Computed values

Task: estimate the r2SCAN+rVV10 result for cesium carbide (CsC$_8$) [P6/mmm].
Answer: volume 14.1 Å³ per atom

Q: What does r²SCAN give for Na$_3$ClBr$_2$ [P-3m1]?
A: The lowest optical phonon at the zone centre (negative if imaginary) is 64.28 cm⁻¹.

Q: What does GGA-PBEsol give for YTiInAl [P4mm] (remark: not the ground state)?
A: The energy of formation is -0.29 eV per atom.

Q: What does MACE-MPA-0 (machine-learned potential) give for CdZn$_4$S$_3$Te$_2$ [R3m]?
A: The volume is 25.1 Å³ per atom.

Q: What does DD-PBE0 give for BN [P-6m2]?
A: The calculated band gap is 6.47 eV.
In the lab, BN (P-6m2) shows an optical gap of 6.04 eV (deep-UV cryogenic micro-photoluminescence of the exciton).

Task: estimate the HSE06@PBE result for Al$_3$P$_2$As [I-4m2] ((110)-plane biaxial strain: +0.5%).
Answer: calculated band gap 2.11 eV

Task: estimate the r2SCAN+D3(BJ) result for cadmium tin oxide (CdSn$_3$O$_4$) [Amm2].
Answer: density of states within about 0.2 eV of the Fermi level 0.030 states/eV per atom

Task: estimate the PET-OMat-S (machine-learned potential) result for Sc$_3$RuAg$_2$ intermetallic [P4/mmm] (uniaxial strain ε = -1% along [001]).
Answer: energy relative to the unstrained cell 0.439 meV/atom and uniaxial stress, positive in tension -0.758 GPa

Q: What does SevenNet-0 (machine-learned potential) give for AuSnIn$_2$ intermetallic [Pm]?
A: The bulk modulus is 48 GPa.

Task: estimate the HSE result for Y$_3$Co$_2$Ga intermetallic [P4/mmm] ((001)-plane biaxial strain: -0.75%) (remark: doubtful).
Answer: net moment 0.25 μB per atom

Q: What does r²SCAN give for cadmium zinc telluride (CdZn$_2$Te$_3$) [Cc] ((001)-plane biaxial strain: +0.75%)?
A: The lowest optical phonon at the zone centre (negative if imaginary) is 37.24 cm⁻¹, the mean electronic relative permittivity is 7.809 and the long-wavelength refractive index (mean over directions) is 2.794.

Q: What does r²SCAN give for La2O3 [P42/mcm]?
A: The mean electronic relative permittivity is 4.194 and the long-wavelength refractive index (mean over directions) is 2.048.
In the lab, La2O3 (P-3m1) shows an electronic permittivity of 4 (refractive index squared) and a refractive index of 2.03 (at 589 nm).

Task: estimate the HSE result for ZrTi2AgN [P4/mmm] (-1% uniaxial strain along [110]).
Answer: calculated band gap 0.00 eV

Q: What does GGA-PBEsol give for β-NiMn (uniaxial strain ε = +1.6% along [110])?
A: The volume is 11.8 Å³ per atom.
Experimentally, unstrained NiMn (Pm-3m) has a volume of 13.23 Å³/atom (diffraction).

Q: What does vdW-DF3-opt1 give for CoPO$_4$ [C2/m]?
A: The volume is 9.5 Å³ per atom.

Task: estimate the MS0 result for CsCl-type FeSi ((111)-plane biaxial strain: -1%).
Answer: volume 10.0 Å³ per atom